Experimentally, Ba2IrO4 (I4/mmm) has an ordered moment of 0.34 μB (for Ir, muon spin rotation). When tetragonal barium iridium oxide (Ba₂IrO₄) (I4/mmm) is calculated with r²SCAN, the μ_Ir is 0.40 Bohr magnetons. When the point defect Hᵢ in hexagonal yttrium zinc nitride (YZn₃N₃) (P6₃/mmc) is calculated with r²SCAN with HSE06 band edges, the transition level ε(+/0) measured from the VBM is 1.84 eV and the donor ionization energy (+/0) is 0.01 eV.